First-principles data

tetragonal scheelite BiVO4, +0.75% uniaxial strain along [110]; DFT (PBEsol); unit-cell edge length c 11.54 Å; ρ_calc 7.101 g cm⁻³; mean nearest-neighbour (NN) spacing 1.844 Å; min. Bi–1NN distance 2.420 Å; longest Bi bond length in the first coordination shell 2.458 Å; average strain perpendicular to the loading direction -0.256 % [experiment: unstrained BiVO4 (pucherite, Pbcn): density 6.57 g/cm³ (calculated from X-ray cell); unstrained BiVO4 (tetragonal scheelite type, I41/a): a = 5.147, c = 11.722 Å]
Al2AsN in P4/mmm, tetragonal, -4.5% uniaxial strain along [100]; DFT-LDA; unit-cell edge length c 4.744 Å; ρ_calc 4.560 g cm⁻³; mean nearest-neighbour (NN) spacing 2.344 Å; min. N–1NN distance 2.344 Å; longest N bond length in the first coordination shell 2.372 Å; average strain perpendicular to the loading direction 1.100 %
LiBr in P63/mmc, hexagonal, -1% biaxial strain in the (10-10) plane; DFT (PBE); unit-cell edge length c 6.390 Å; ρ_calc 3.511 g cm⁻³; mean nearest-neighbour (NN) spacing 2.730 Å; min. Li–1NN distance 2.730 Å; longest Li bond length in the first coordination shell 2.757 Å; strain perpendicular to the (10-10) plane 0.615 % [experiment: unstrained LiBr (Fm-3m): density 3464 kg/m³ (298 K)]
orthorhombic GeS in Pnma; rev-vdW-DF2 (remark: doubtful); unit-cell edge length c 4.316 Å [experiment: a = 10.47, b = 3.64, c = 4.3 Å (295 K, on the paper's own axes)]